{"formula": "tetragonal uranium dibismuthide (1 0 0)", "sg": "P4/nmm, tetragonal", "case": "11.0 Å film", "xc": "DFT (LDA)", "remark": "not the ground state", "magnetic moment per atom [μB/atom]": 0.6}
{"formula": "orthorhombic SrNi₂ZnF₈ (0 1 0)", "sg": "Cmmm, orthorhombic", "case": "10.5 Å film", "xc": "DFT-r2SCAN", "magnetic moment per atom [μB/atom]": 0.3}
{"formula": "trigonal Ag₂Cr₂TiSe₆ (101̄0)", "sg": "P3̄1m, trigonal", "case": "10.8 Å film", "xc": "DFT-r2SCAN", "magnetic moment per atom [μB/atom]": 0.5}
{"formula": "FeCo2Ni", "sg": "R3m", "xc": "BEEF-vdW", "magnetic moment per atom [μB/atom]": 1.6}
{"formula": "Sc₄FeCo₃", "case": "(100)-oriented film, about 9 Å thick ({110} on the underlying cubic axes), with Ir for the outermost Co", "xc": "DFT-r2SCAN", "magnetic moment per atom [μB/atom]": 0.3}
{"formula": "Ti4NbCo5", "sg": "P4/mmm", "xc": "DFT-r2SCAN", "magnetic moment per atom [μB/atom]": 0.5}
{"formula": "Co2Pt3Cu", "sg": "P4/mmm", "xc": "DFT-PBEsol", "magnetic moment per atom [μB/atom]": 0.8}
{"formula": "tetragonal CoPdNi₂", "sg": "I4̄m2, tetragonal", "xc": "DFT-PBEsol", "magnetic moment per atom [μB/atom]": 0.9}
{"formula": "tetragonal ErAu₄", "sg": "I4/m, tetragonal", "xc": "DFT-HSE06", "remark": "doubtful: the run may have ended in a false, metastable or unconverged electronic or spin state", "magnetic moment per atom [μB/atom]": 0.5}
{"formula": "trigonal Ti₃Co₂Cu (101̄0)", "sg": "P3̄m1, trigonal", "case": "3.6 Å film", "xc": "DFT-PBEsol", "magnetic moment per atom [μB/atom]": 0.0}
{"formula": "tetragonal cobalt dicyanamide", "sg": "P4₂/mnm, tetragonal", "xc": "rev-vdW-DF2", "magnetic moment per atom [μB/atom]": 0.1}
{"formula": "monoclinic Hf₂VTe₆", "sg": "C2/m, monoclinic", "case": "freestanding sheet, 2 layers", "xc": "HSE06+D3(BJ)", "magnetic moment per atom [μB/atom]": 0.2}
{"formula": "monoclinic In₂MnZr₂S₆ (0 1 0)", "sg": "C2/m, monoclinic", "case": "16.3 Å film", "xc": "DFT-PBEsol", "remark": "not the ground state", "magnetic moment per atom [μB/atom]": 0.5}
{"formula": "tetragonal Cd₄FeOSe₄", "sg": "I4̄, tetragonal", "xc": "DFT (LDA)", "magnetic moment per atom [μB/atom]": 0.4}
{"formula": "rhombohedral MgSc₂MnO₆ (112̄0)", "sg": "R3̄, rhombohedral", "case": "5.3 Å film", "xc": "DFT-r2SCAN", "magnetic moment per atom [μB/atom]": 0.3}
{"formula": "Fe2P", "sg": "Pnma", "xc": "DFT-PBEsol", "magnetic moment per atom [μB/atom]": 0.5, "measured": "Fe2P (P-62m): net moment = 0.98 μB/atom (by magnetisation measurements, on a single crystal)"}
{"formula": "Ni5In", "sg": "Cmmm", "case": "(100) surface, 5.5 Å film", "xc": "DFT-r2SCAN", "magnetic moment per atom [μB/atom]": 0.5}
{"formula": "orthorhombic La₃Mn₂N₅ (0 1 0)", "sg": "Immm, orthorhombic", "case": "7.5 Å film", "xc": "DFT-r2SCAN", "remark": "not the ground state", "magnetic moment per atom [μB/atom]": 0.5}
{"formula": "monoclinic VTeSe₄", "sg": "C2/m, monoclinic", "case": "freestanding sheet, 3 layers", "xc": "HSEsol", "magnetic moment per atom [μB/atom]": 0.2}
{"formula": "tetragonal ScHfRuCo (1 1 0)", "sg": "P4mm, tetragonal", "case": "8.9 Å film", "xc": "DFT-PBEsol", "magnetic moment per atom [μB/atom]": 0.0}
{"formula": "rhombohedral CsGdSe₂", "sg": "R3̄m, rhombohedral", "xc": "DFT-r2SCAN", "magnetic moment per atom [μB/atom]": 1.8}
{"formula": "tetragonal Mo₄AlS₈ (0 0 1)", "sg": "I4̄m2, tetragonal", "case": "4.8 Å film", "xc": "DFT-r2SCAN", "magnetic moment per atom [μB/atom]": 0.1}
{"formula": "orthorhombic Co₅Cu₂ (1 0 0)", "sg": "Immm, orthorhombic", "case": "3.7 Å film", "xc": "DFT-r2SCAN", "magnetic moment per atom [μB/atom]": 1.4}
{"formula": "monoclinic Ta₂VO₆", "sg": "C2/m, monoclinic", "xc": "rev-vdW-DF2+U+SOC", "magnetic moment per atom [μB/atom]": 0.3}
{"formula": "cubic CmCd₃O₄", "sg": "Pm3̄m, cubic", "xc": "DFT-r2SCAN", "magnetic moment per atom [μB/atom]": 0.9}
{"formula": "cubic FeRh₂In (1 1 0)", "sg": "Fm3̄m, cubic", "case": "8.7 Å film", "xc": "rMS-RPBEl", "magnetic moment per atom [μB/atom]": 1.1}
{"formula": "trigonal SrRuOsO₆ (112̄0)", "sg": "P312, trigonal", "case": "7.9 Å film", "xc": "DFT-PBEsol", "magnetic moment per atom [μB/atom]": 0.1}
{"formula": "rhombohedral Co₂NiCu", "sg": "R3m, rhombohedral", "xc": "DFT-r2SCAN", "magnetic moment per atom [μB/atom]": 1.0}
{"formula": "orthorhombic Co₂Pd₆Ni (0 1 0)", "sg": "Fmmm, orthorhombic", "case": "11.1 Å film", "xc": "DFT-r2SCAN", "magnetic moment per atom [μB/atom]": 0.8}
{"formula": "tetragonal YFeGe (1 0 0)", "sg": "I4/mmm, tetragonal", "case": "8.0 Å film", "xc": "DFT (LDA)", "magnetic moment per atom [μB/atom]": 0.4}
{"formula": "FeCuAl", "sg": "P4/nmm", "case": "(100) surface, 7.3 Å film", "xc": "SCAN+rVV10", "magnetic moment per atom [μB/atom]": 0.9}
{"formula": "monoclinic potassium tetrafluoromanganate(III)", "sg": "P2₁/c, monoclinic", "case": "(0 1 0) surface, 7.7 Å film", "xc": "BEEF-vdW", "magnetic moment per atom [μB/atom]": 0.7}